Calculated properties

At the DFT (r2SCAN) level, orthorhombic CuPSe (space group Pmn2₁) shows a density of 5.428 g/cm³, a mean distance to the nearest neighbour of 2.257 Å, a lattice constant a of 3.600 Å, a lattice constant b of 5.032 Å, a lattice constant c of 5.860 Å and a mean distance from the Cu site to its 6 nearest neighbours of 2.497 Å.

When unstrained SnTe (Fm-3m) is measured, the volume is 31.45 Å³/atom (diffraction). According to N12, rock-salt SnTe (space group Fm-3m) (-1% biaxial strain in the (111) plane) has a volume of 31.1 Å³ per atom.